DFT results

RbBaBiO4 (I4mm) was studied in DFT (r2SCAN), where its ⟨V_Bader⟩(Rb) equals 23.8 Å³, its ⟨V_Bader⟩(Ba) equals 25.4 Å³, its ⟨V_Bader⟩(Bi) equals 12.5 Å³ and its ⟨V_Bader⟩(O) equals 15.5 Å³. Ag3PuI2F6 (C2/m, no. 12) was studied in r²SCAN+U, where its local magnetic moment on Pu equals 2.79 μB. HgCdCl4 (C2/m, no. 12) was studied in r²SCAN+rVV10 shifted to the HSE06 gap, where its index of refraction at 589 nm approximately perpendicular to the bc-plane equals 1.95, its n(589 nm) at 4° from c equals 2.01 and its n (E ∥ b, λ = 589 nm) equals 2.01. Within DFT (r2SCAN), Li3NpV2S6 (C2/m, no. 12) is found to have a CBM effective mass of 25.00 m₀. MgTi2(PO4)3 (R-3c, no. 167) was studied in r²SCAN+U shifted to the HSE06 gap, where its calculated absorption edge offset above Eg equals 0.01 eV, its threshold energy for direct absorption of 10 per micrometer equals 0.52 eV, its α_dir(589 nm) equals 0.00 per μm and its η_max of an ideal 0.5 μm thick solar cell (direct transitions only) equals 3.9 %. Within r²SCAN shifted to the HSE06 gap, HoHO (F-43m) (remark: 4f levels left out) is found to have a static refractive index n(0) of 2.04, a high-frequency dielectric constant of 4.15, an optical constant n at 589 nm of 2.08, an Abbe coefficient of 32, a threshold energy for direct absorption of 1 per micrometer of 5.48 eV and a calculated absorption edge offset above Eg of 0.49 eV. Y4Ni10Ga21 (C2/m) was studied in DFT (r2SCAN), where its heat of formation equals -0.53 eV per atom. Within DFT (r2SCAN), PuZn2 (Fd-3m) is found to have a maximum integrated spin magnetization within an atomic sphere of 5.19 μB. Within DFT (r2SCAN), TiTa2Nb5 (I4/mmm) is found to have a magnitude of the Ta quadrupole coupling constant of 77.8 MHz and a highest Ta NQR frequency of 16.7 MHz. Within DFT (r2SCAN), Mo3Co2N (P4132) is found to have an optical absorption per unit volume of a small spherical particle in water between 400 and 700 nm of 9.1 μm²/μm³ and an optical absorption per unit volume of a small spherical particle in water between 700 and 1350 nm of 3.0 μm²/μm³. Within DFT (r2SCAN), NiRu4Ir4 (I4/mmm, no. 139) is found to have a L* of 90, an a* (CIELAB colour) of 0.00, a CIE 1976 b* coordinate of 2 and a C* of 2. Within DFT (r2SCAN), CrPd9Ga2 (P4/mmm, no. 123) is found to have a Cr-3d N(EF) per eV per Cr atom of 1.07, a Pd-4d N(EF) per eV per Pd atom of 0.81, a Ga-4s N(EF) per eV per Ga atom of 0.14 and a Ga-4p N(EF) per eV per Ga atom of 0.12. Ca2AgOsO6 (R3, no. 146) was studied in DFT (r2SCAN), where its magnetization M equals 0.10 μB/atom. V5MoSb2 (P-4m2, no. 115) was studied in DFT (r2SCAN), where its magnetization M equals 0.00 μB/atom. Within r²SCAN shifted to the HSE06 gap, AlCrSe3 (Pnma, no. 62) is found to have a static refractive index n(0) of 2.66, a high-frequency dielectric constant of 7.08, an optical constant n at 589 nm of 3.22, a long-wavelength Δn of 0.111, a refractive-index anisotropy at 589 nm of 0.279 and a threshold energy for direct absorption of 1 per micrometer of 2.07 eV. sodium yttrium tetrafluoride (NaYF4) (P4/mmm, no. 123) was studied in DFT (r2SCAN), where its Y 4d orbital occupancy per atom equals 0.9, its normalized first moment of the occupied Y 4d projected density of states about the VBM equals -2.40 eV, its F 2p orbital occupancy per atom equals 5.6 and its normalized first moment of the occupied F 2p projected density of states about the VBM equals -1.52 eV. Within DFT (r2SCAN), SrHg3 (P6_3/mmc, no. 194) is found to have a ρλ along the worst axis of 15.9 ×10⁻¹⁶ Ω m². C6H6N4O8 (P-1, no. 2) was studied in r²SCAN+rVV10, where its incompressibility equals 18 GPa. Ag2CdP2S6 (C2/c, no. 15) was studied in hybrid DFT (HSE06), where its calculated bandgap equals 2.92 eV. Experiment gives Ag2CdP2S6 (C2/c) a band gap of 2.49 eV (298 K, diffuse reflectance). La2Cu5Ga3 (Ibam) was studied in DFT (r2SCAN), where its average La Bader charge equals 1.53 e, its average Cu Bader charge equals -0.46 e and its average Ga Bader charge equals -0.26 e. Within DFT (r2SCAN), CoAl2Si2 (C2/m, no. 12) is found to have an imaginary dielectric function ε2 (interband only) at 0.5 eV of 27, an imaginary dielectric function ε2 (interband only) at 0.75 eV of 29, an imaginary dielectric function ε2 (interband only) at 1 eV of 26, an imaginary dielectric function ε2 (interband only) at 1.25 eV of 24, an imaginary dielectric function ε2 (interband only) at 1.5 eV of 24 and an imaginary dielectric function ε2 (interband only) at 2 eV of 27. Within r²SCAN+rVV10, BiInSe (Pnma, no. 62) is found to have a magnitude of the In quadrupole coupling constant of 251 MHz, a highest In NQR frequency of 41.9 MHz, a principal EFG component Vzz at the Se site of -11.1 ×10²¹ V/m² and an EFG asymmetry parameter η at the Se site of 0.08. TiZnAl (Imma, no. 74) was studied in DFT (r2SCAN), where its principal EFG component Vzz at the Ti site equals 0.63 ×10²¹ V/m², its EFG asymmetry parameter η at the Ti site equals 0.30, its magnitude of the Ti quadrupole coupling constant equals 3.75 MHz, its highest Ti NQR frequency equals 0.796 MHz, its principal EFG component Vzz at the Zn site equals 1.24 ×10²¹ V/m² and its EFG asymmetry parameter η at the Zn site equals 0.54. Ba2Au6InSi (R-3m, no. 166) was studied in DFT (r2SCAN), where its ρλ along the worst axis equals 30.5 ×10⁻¹⁶ Ω m².